First-principles data

cubic K₂MnF₆ (space group No. 225) was studied in rVV10+U, where its largest atomic spin magnetic moment equals 2.896 Bohr magnetons.
Within PET-OMat-S (machine-learned potential), hexagonal InGaAlSb₃ (space group No. 186) is found to have a lowest zone-center optical phonon frequency (negative if imaginary) of 23.82 cm⁻¹.
Within PET-OMat-S (machine-learned potential), hexagonal Nd₂NiSi₃ (space group No. 187) is found to have a volume per atom of 20 Å^3/atom.
ZnSn3O4 (space group P4mm) was studied in LDA, where its me* equals 0.53 m_0.
hexagonal SiC (space group No. 194) was studied in r2SCAN, where its volume per atom equals 8 Å^3/atom. In the lab, SiC (R3m) shows a volume of 10.36 Å³/atom (diffraction).
trigonal TiSnS₄ (space group No. 156) was studied in MACE-MPA-0+D3(BJ) (machine-learned potential), where its elastic stiffness constant C44 equals 11.20 GPa and its νH equals 0.263.
cubic Pd₃Rh (space group No. 221) was studied in SevenNet-l3i5 (machine-learned potential), where its isotropic aggregate VP equals 4.722 km s⁻¹, its polycrystalline transverse sound velocity equals 2.281 km s⁻¹ and its θD from elastic constants equals 308.4 K.
Within PBE, Ag2Te (space group F-43m) (at 0.5 GPa) is found to have an a-axis length of 6.618 Å, a theoretical density of 7.869 g/cm^3, an average nearest-neighbor distance of 2.866 Å, a min. Ag–1NN distance of 2.866 Å, a d_max from Ag to its first coordination shell of 2.866 Å and a ΔV/V0 of -0.824 %. Experimentally, Ag2Te (hessite, P21/c) at ambient pressure has a density of 8.4 g/cm³.
rhombohedral Li₂AsBiO₆ (space group No. 146) was studied in MACE-MPA-0 (machine-learned potential), where its B0 equals 65 GPa.
orthorhombic SnPb₃S₄ (space group No. 65) (2 GPa) was studied in LDA, where its volume per atom equals 24 Å^3/atom.
monoclinic W₇Mo (space group No. 12) (uniaxially strained by -1.6% along [010]) was studied in PBE, where its d_max from W to its first coordination shell equals 2.769 Å and its average lateral strain equals 0.491 %.
Within PBE, hexagonal TmNi₂Ga₂Al (space group No. 191) is found to have a formation energy of -0.6 eV/atom.
tetragonal Cd₂SSe (space group No. 115) (P4̄m2 ordering, 33% unlike pairs) was studied in Stillinger-Weber (force field), where its volume per atom equals 26 Å^3/atom.
Within GFN1-xTB (tight binding), hexagonal diamond Si (uniaxially strained by +1.6% along [0001]) is found to have a harmonic average of the effective mass of holes over crystal directions of 0.382 m_0, a strain energy Es of 2.652 meV per atom and a uniaxial stress (tension positive) of 2.398 GPa. When unstrained Si (Fd-3m) is measured, the hole mass is 0.52 m_e (density-of-states, heavy and light bands, split-off band excluded).
Within PET-OMat-S (machine-learned potential), orthorhombic Hf₂WN₃ (space group No. 71) (12 GPa) is found to have a volume per atom of 11 Å^3/atom.
NiCu2Zn (space group P4/mmm) was studied in PBE, where its volume per atom equals 12 Å^3/atom. As measured, NiCu2Zn (P4/mmm) has a volume of 12.01 Å³/atom (diffraction).